Calculated properties

- OsCa<sub>15</sub>O<sub>16</sub> (Cmcm, No. 63): r²SCAN density 4.06 g/cc, signed distance to the hull of all other phases (positive above) 93 meV/atom, atomisation energy per atom 5.64 eV per atom
- BaAgO2 (Pnma): r²SCAN net magnetic moment μ 0.00 Bohr magnetons per atom
- Mg<sub>17</sub>Ba<sub>2</sub> (R-3m, No. 166): r²SCAN elastic shear modulus 22 GPa, Young's modulus 55 GPa
- K3CaY3Sc6Ni6Bi8Se3 (P3m1): r²SCAN+rVV10 (remark: the magnetic order is undecided) site magnetic moment (max.) 0.06 Bohr magnetons, μ_0M_s 0.01 T, Fermi-level spin polarization magnitude 0.00 %, ferromagnetic stabilization energy relative to the lowest competing magnetic order 1 meV per magnetic atom
- Cs5BiHfO3 (P21/m): r²SCAN+rVV10 volume 31.9 Å^3/atom
- Ti15VSi8 (P-3m1): r²SCAN site magnetic moment (max.) 0.78 Bohr magnetons, μ_0M_s 0.02 T, Fermi-level spin polarization magnitude 3 %, ferromagnetic stabilization energy relative to the lowest competing magnetic order 9 meV per magnetic atom
- Cd<sub>7</sub>Ag<sub>24</sub>O<sub>32</sub> (I23, No. 197): r²SCAN net magnetic moment μ 0.00 Bohr magnetons per atom
- Sr16PdCr7W8O48 (P-1): r²SCAN+U net magnetic moment μ 0.17 Bohr magnetons per atom
- TaAcO<sub>4</sub> (P2/c, No. 13): r²SCAN calculated VBM–CBM gap 4.48 eV
- Ni16Ge15Sb (Pm): r²SCAN bulk elastic modulus 142 GPa
- Ti<sub>9</sub>Hf<sub>6</sub>KRbC<sub>12</sub>O<sub>6</sub> (P-31m, No. 162): r²SCAN E<sub>form</sub> -1.64 eV per atom
- Au<sub>3</sub>Ti<sub>3</sub>C<sub>2</sub> (R-3m, No. 166): r²SCAN volume 14.0 Å^3/atom
- HgCd(SH)SCl (P21/m): HSE06+D3 volume 22.5 Å^3/atom
- Al<sub>6</sub>MgGeP<sub>8</sub> (Pmn2<sub>1</sub>, No. 31), (120) slab: r²SCAN specific surface energy 0.87 J m⁻²
- Al<sub>2</sub>MoTi (P4/mmm, No. 123): r²SCAN net magnetic moment μ 0.00 Bohr magnetons per atom
- P-AlTi<sub>3</sub>C: r²SCAN elastic shear modulus 109 GPa, Young's modulus 266 GPa; vs measured: shear modulus = 83.4 GPa (powder), Young's modulus = 208.9 GPa (powder)
- In<sub>2</sub>KCsF<sub>6</sub> (P2<sub>1</sub>/m, No. 11): derived from HSE06, and from the study of self-trapping (r²SCAN+rVV10, with the carrier's self-interaction removed), with any spin-orbit correction calculated E<sub>g</sub> (incl. any SOC shift) − STH level depth 1.20 eV
- MnSn3O8 (Cmmm): r²SCAN+rVV10 density 6.62 g/cc, signed distance to the hull of all other phases (positive above) 39 meV/atom, atomisation energy per atom 5.00 eV per atom
- Ho2Sc3Se6 (C2/m): r²SCAN Wulff shape elongation 1.01, equilibrium crystal shape (ECS) flatness 1, surface area fraction of the dominant form on the equilibrium crystal shape 66 %, surface energy weighted by Wulff facet area fractions 0.53 J m⁻², formation energy E<sub>f</sub> of 5 nm NPs -1.905 eV per atom, sphericity of the Wulff shape 0.81
- Sr6Zr3O10S2 (P21/c): DD-r²SCANH with spin-orbit coupling excess of the smallest direct bandgap over the fundamental bandgap at the DD-r2SCANH level 0.00 eV
- Hf<sub>5</sub>In<sub>12</sub>Sc<sub>13</sub>CsSe<sub>36</sub> (P-1, No. 2): r²SCAN+rVV10 net magnetic moment μ 0.00 Bohr magnetons per atom
- HgCuCsSiS<sub>4</sub> (I2<sub>1</sub>2<sub>1</sub>2<sub>1</sub>, No. 24): HSEsol calculated VBM–CBM gap 3.29 eV
- Ga<sub>7</sub>Zn<sub>3</sub>Co<sub>4</sub> (P6<sub>3</sub>/mmc, No. 194), (10-11) slab: r²SCAN+rVV10 specific surface energy 1.55 J m⁻²
- Ru<sub>8</sub>Tl<sub>8</sub>O<sub>27</sub> (P-4m2, No. 115): r²SCAN bulk elastic modulus 157 GPa